{"compound": "Mg2ZnO3", "space_group": "P-3m1", "method": "PBEsol+U", "calculated smallest direct gap [eV]": 3.447}
{"compound": "19H-silicon carbide", "space_group": "P3m1", "method": "HSE06@PBE", "calculated smallest direct gap [eV]": 4.162, "measured": "SiC (cubic, F-43m): smallest direct gap 6.0 eV (300 K)"}
{"compound": "manganese(II) sulfide (MnS)", "space_group": "P6_3/mmc", "method": "GGA-PBE", "calculated smallest direct gap [eV]": 0.463}
{"compound": "NaAgH2O2", "space_group": "Pma2", "system": "under biaxial strain of +1.2% in the (010) plane", "method": "vdW-DF-cx", "calculated smallest direct gap [eV]": 1.386}
{"compound": "GeZrO4", "space_group": "P-4m2", "method": "HSE06@PBE", "calculated smallest direct gap [eV]": 2.335}
{"compound": "AgAuY2O4", "space_group": "P-6m2", "method": "HSE", "calculated smallest direct gap [eV]": 3.635}
{"compound": "rock-salt silver chloride", "space_group": "Fm-3m", "system": "+1.6% strain along the [001] axis, no transverse cell relaxation", "method": "GFN1-xTB (tight binding)", "calculated smallest direct gap [eV]": 3.102, "measured": "unstrained AgCl (Fm-3m): smallest direct gap 5.1 eV (roughly, at an unstated temperature, from the absorption edge)"}
{"compound": "SnSi5C6", "space_group": "Pm", "system": "-1.5% biaxial strain in the (001) plane", "method": "GFN1-xTB (tight binding)", "calculated smallest direct gap [eV]": 1.756}
{"compound": "YScB2O6", "space_group": "R-3", "system": "+1% biaxial strain in the (0001) plane", "method": "r²SCAN", "calculated smallest direct gap [eV]": 5.108}
{"compound": "2H-copper scandium oxide", "method": "r²SCAN", "calculated smallest direct gap [eV]": 2.634, "measured": "CuScO2 (3-layer polytype, R-3m): optical gap 3.88 eV (powder, UV-vis absorption spectra)"}
{"compound": "In4GaP5", "space_group": "R3m", "method": "HSE", "calculated smallest direct gap [eV]": 1.345, "measured": "Ga0.2In0.8P (alloy, F-43m): band gap 1.54 eV (single crystal, 300 K, direct, absorption)"}
{"compound": "WMoO6", "system": "sheet, -0.75% biaxial strain in its plane", "method": "HSE03", "calculated smallest direct gap [eV]": 2.969}
{"compound": "BaPbHf2O6", "space_group": "Pmm2", "method": "GGA-PBE", "calculated smallest direct gap [eV]": 3.732}
{"compound": "LiC", "space_group": "Immm", "system": "under biaxial strain of -1.5% in the (100) plane", "method": "GW (G0W0@PBEsol)", "calculated smallest direct gap [eV]": 5.555}
{"compound": "In3GaSe2S2", "space_group": "P3m1", "system": "-3% biaxial strain in the (0001) plane, other dimensions held", "method": "r2SCAN+rVV10", "calculated smallest direct gap [eV]": 1.537}
{"compound": "Zn5Se2Te3", "space_group": "Cm", "method": "r2SCAN0", "calculated smallest direct gap [eV]": 2.807}